We ran revPBE+D3 on AlB2-type HfB2 (P6/mmm) and found that its bulk modulus is 263 GPa. Experiment gives HfB2 (P6/mmm) a bulk modulus of 210 GPa (298 K, derived from measured Young's and shear moduli; common value for TiB2, ZrB2 and HfB2).

When NaBrO3 (No. 198) is calculated with vdW-DF2, the bulk modulus is 32 GPa. When NaBrO3 (P213) is measured, the bulk modulus is 29.96 GPa (cubic, single crystal, 298 K, Hill average of single-crystal constants, adiabatic, ultrasonic pulse).

When pyrope (Al2Mg3Si3O12) is calculated with LAK, the bulk modulus is 174 GPa. Measurements on it find a bulk modulus of 172 GPa (pyrope garnet, powder, 298 K, isothermal, fitted with K0'=1.6, X-ray compression).

We ran BLYP on Ni and found that its bulk modulus is 170 GPa. Measurements on it find a bulk modulus of 176 GPa (fcc, polycrystal).

When GdAl2 (Fd-3m) is calculated with B3LYP, the bulk modulus is 75 GPa. In the lab, it shows a bulk modulus of 78 GPa.

When inverse spinel Fe2NiO4 (No. 74) is calculated with GGA-PBEsol, the bulk modulus is 190 GPa. Experimentally, Fe2NiO4 (Fd-3m) has a bulk modulus of 198.2 GPa (single crystal, from measured single-crystal elastic constants).

We ran vdW-DF-cx on hcp Ho (P63/mmc) and found that its bulk modulus is 44 GPa. As measured, it has a bulk modulus of 40.2 GPa (hcp, 300 K).

When C-type Y2O3 is calculated with vdW-DF3-opt2, the bulk modulus is 146 GPa. Experiment gives it a bulk modulus of 147 GPa (C-type cubic bixbyite, powder, high-pressure XRD).

We ran PBE+D3 on chalcopyrite ZnGeAs2 and found that its bulk modulus is 67 GPa.

When ZnTe is calculated with OFR2, the bulk modulus is 49 GPa. Experiment gives it a bulk modulus of 51 GPa (zincblende).

When rhombohedral Bi (R-3m) is calculated with HSE06+D3, the bulk modulus is 46 GPa. In experiments on it, the bulk modulus is 31.5 GPa (298 K, isothermal).

When Si is calculated with HSE06+D3, the bulk modulus is 102 GPa. Measurements on Si (Fd-3m) find a bulk modulus of 98 GPa (diamond).